Simulation summary

Crystal, Symmetry, Functional, Volume [Å³ per atom], measured
Pt2IrGe, "Fmmm, orthorhombic", SG4, 15, -
zincblende MgTe, -, r2SCAN meta-GGA, 34, MgTe (P63mc): volume 33.00 Å³/atom (diffraction)